{"formula": "ordered Mg0.4Cd0.6Te", "sg": "C2", "case": "(100) facet, 20.4 Å thick film", "xc": "HSE", "calculated bandgap energy [eV]": 1.7, "lab value": "Mg0.4Cd0.6Te (alloy, F-43m): band gap = 2.35 eV (film, 5 K)"}
{"formula": "Al2Rh3W", "sg": "P4/mmm", "xc": "HSE", "calculated bandgap energy [eV]": 0.0}